DFT results

Ga2Ge2O5 (space group P-3m1); DFT-r2SCAN; m_h* (harmonic average over directions) 1.117 m_e
As4GaSb3 (space group R3m); PET-MAD-S 1.6 (machine-learned potential); mean atomic volume 33 Å3/atom
F6Li2Ti (space group P4_2/mnm), -1% uniaxial strain along [100]; DFT-PBE; mean atomic volume 11 Å3/atom [lab value: unstrained F6Li2Ti (P42/mnm): volume 10.64 Å³/atom (diffraction)]
CoPt2Ni (space group Cmmm), +2% biaxial strain in the (010) plane, other dimensions held; EAM (force field); total energy per atom referenced to zero strain 14.88 meV per atom; avg. in-plane stress (+ = tension) 9.040 GPa
Cs2I6PbSn (space group P4/mmm); SCAN (remark: doubtful: it includes the strain energy of another functional's geometry); E_form -1.2 eV/atom
SSeSn, 2D sheet; DFT (LDA) (remark: doubtful: the gap is so narrow that the bands may be crossed or inverted); calculated minimum direct band gap 0.575 eV
Li2CoCl4 (space group Cmmm); DFT (LDA); net spin moment 0.4 Bohr magnetons per atom [lab value: saturation moment per atom 0.34 μB (powder, in a saturating field, 2.5 K, SQUID magnetisation at 70 kOe)]
AuCu6 (space group R-3m), -1.5% uniaxial strain along [0001]; DFT-PBEsol (remark: doubtful); σ (uniaxial, tension positive) -2.829 GPa
L10 AuCu, at 3 GPa; EAM (force field) (remark: doubtful: it relaxed to a cell whose proportions differ from the given one's by over 8%); mean atomic volume 14 Å3/atom [lab value: AuCu (P4/mmm) at ambient pressure: volume 14.39 Å³/atom (diffraction)]
NiRuSi (space group F-43m); SevenNet-l3i5 (machine-learned potential); mean atomic volume 14 Å3/atom
MgO7Si2Sn (space group C2), +3.38% shear strain between [001] and [010]; DFT-PBE; mean nearest-neighbour distance 1.714 Å; shortest bond length from O to its first coordination sphere 1.620 Å; maximum distance from O to its first-shell neighbors 1.660 Å
CuCrP2O7 (space group C2); PBE+U; E_form -2.3 eV/atom
YAl2Cu3O6 (space group C2/m); PBE+U (remark: doubtful); m_h* (harmonic average over directions) 2.118 m_e
GeHf2O8Sn (space group Immm), +2.4% uniaxial strain along [100]; DFT-PBEsol; static k value 20
defect chalcopyrite Ga2HgSe4, -3% biaxial strain in the (110) plane; PBE+D3(BJ); calculated electronic band gap 0.9 eV [lab value: unstrained Ga2HgSe4 (I-4): band gap 1.95 eV]
HfZr2GeS8 (space group Pmm2); DFT-PBEsol; crystal density 4.909 g/cm³; mean nearest-neighbour distance 2.605 Å; lattice parameter along the a axis 4.541 Å; lattice constant b 6.261 Å; unit-cell parameter c 8.210 Å; mean bond length between the Ge site and its 8 nearest neighbours 2.718 Å
Al2Cu2Pt (space group R3m); DFT-r2SCAN; calculated electronic band gap 0.0 eV
ClFRb2 (space group P4/mmm); DFT-PBEsol; calculated electronic band gap 4.8 eV
WP2 (space group Pa-3); DFT-PBEsol; E_form 0.3 eV/atom
Cu2Li (space group P6/mmm); PBE+D3(BJ) (remark: doubtful); average electron speed at the Fermi level 9.162 10⁵ m/s
Al6IrRh (space group P-6m2); PET-OMAD-S (machine-learned potential); G_H 45.28 GPa; Hill-averaged Young's modulus 123.9 GPa; c11 235.0 GPa; c12 151.6 GPa; c13 98.09 GPa; c33 247.8 GPa
Ge3Hf3N8 (space group P-6); rSCAN; average electron effective mass 0.33 m_e
Co6MoW (space group P-6m2); DFT-PBE; net spin moment 0.2 Bohr magnetons per atom
Cu2Nb4O11 (space group C2/m); DFT-PBEsol (remark: without LO-TO splitting); top zone-centre optical mode 880 cm^-1
HfSe2Te2V, 2D sheet; r2SCAN+rVV10 (remark: doubtful); work function φ 5.5 eV
Mo5Nb2 (space group Fmmm), +2% uniaxial strain along [100], other dimensions held; CHGNet 0.3.0 (machine-learned potential); total energy per atom referenced to zero strain 5.772 meV per atom; σ (uniaxial, tension positive) 5.242 GPa
MoO3 (space group Cmcm), at 4 GPa; DFT (LDA); calculated electronic band gap 0.0 eV [lab value: MoO3 (Pnma) at ambient pressure: band gap 2.8 eV (powder, diffuse reflectance)]
fcc Pt; WC; density of states N(E) averaged over approximately E_F ± 0.2 eV 1.881 states/eV per atom; average electron speed at the Fermi level 4.087 10⁵ m/s
CoPd3Si4 (space group Pm), at 8 GPa; DFT-PBE; mean atomic volume 14 Å3/atom
MgO2Zn (space group R-3m), +0.8% biaxial strain in the (0001) plane; PBE+D3 (remark: doubtful; without LO-TO splitting); top zone-centre optical mode 524 cm^-1
GaInO4Zn (space group R3m), +1% uniaxial strain along [11-20]; MACE-MPA-0 (machine-learned potential); mean atomic volume 12 Å3/atom
PbSi7C8 (space group P3m1); DFT-PBE; crystal density 4.535 g/cm³; mean nearest-neighbour distance 1.911 Å; lattice parameter along the a axis 3.174 Å; unit-cell parameter c 20.97 Å; mean bond length between the Pb site and its 4 nearest neighbours 2.173 Å